DFT results

| compound | symmetry | case | theory | volume [Å³ per atom] | observed |
|---|---|---|---|---|---|
| CsCl-type TiAu | - | under 5 GPa | r2SCAN | 16.8 | TiAu (Pm-3m) at ambient pressure: volume 17.23 Å³/atom (diffraction) |
| lanthanum palladium arsenide (La<sub>2</sub>PdAs<sub>2</sub>) | P6<sub>3</sub>/mmc | biaxial ε<sub>∥</sub> = +2%, (0001) plane | PET-OMAD-S (machine-learned potential) | 24.8 | - |
| CrSCl | P3m1 | under 6 GPa | LDA | 16.1 | - |
| ordered Ga<sub>0.75</sub>Al<sub>0.25</sub>N | P3m1 | under uniaxial strain of -1.6% in the [0001] direction | GFN1-xTB (tight binding) | 12.7 | - |